Computed values

BaYCuFeO5 (P4mm, tetragonal) was studied in DFT (r2SCAN), where its ΔE_f equals -2.4 eV/atom.
Within hybrid DFT (HSE06), perovskite SrCeO3 is found to have a ΔE_f of -3.2 eV/atom. In experiments on SrCeO3 (Pnma), the formation enthalpy is -1687 kJ/mol (298.15 K, solution calorimetry in HCl + KI).
Within DFT (r2SCAN), MgZn2(AsO4)2 (P21/c, monoclinic) is found to have a ΔE_f of -1.8 eV/atom.
PdCr7N16 (P-6m2, hexagonal) was studied in DFT (r2SCAN), where its ΔE_f equals -0.1 eV/atom.
Within r²SCAN+rVV10, Zn2AuAlS4 (I-42m, tetragonal) is found to have a ΔE_f of -0.8 eV/atom.
Ag8Zn4MnSc3F28 (Pm, monoclinic) was studied in DFT (r2SCAN), where its ΔE_f equals -2.5 eV/atom.
Within rev-vdW-DF2, InTe2Se (P21/m) is found to have a ΔE_f of -0.2 eV/atom.
TiS3 (P21/m) was studied in r²SCAN+D4, where its ΔE_f equals -1.2 eV/atom.
SrRhSb (P21/c, monoclinic) was studied in r²SCAN+rVV10, where its ΔE_f equals -0.9 eV/atom.
Within DFT (r2SCAN), TaRu5Si4 (P4/mmm, tetragonal) is found to have a ΔE_f of -0.6 eV/atom.
SrCu2GeS4 (I-42m, tetragonal) was studied in DFT (r2SCAN), where its ΔE_f equals -0.9 eV/atom.
CaMn2F6 (P42/mnm, tetragonal) was studied in r²SCAN+rVV10, where its ΔE_f equals -3.3 eV/atom.
Within hybrid DFT (HSE06), MnN (R3m, rhombohedral) is found to have a ΔE_f of -0.1 eV/atom.
Within DFT (r2SCAN), Ti3CO (C2/c, monoclinic) is found to have a ΔE_f of -1.6 eV/atom.
Within DFT (r2SCAN), Sc3MgN (Pm-3m) is found to have a ΔE_f of -0.9 eV/atom.
Eu7Er8TiTe16 (R-3m) was studied in r²SCAN+rVV10, where its ΔE_f equals -1.6 eV/atom.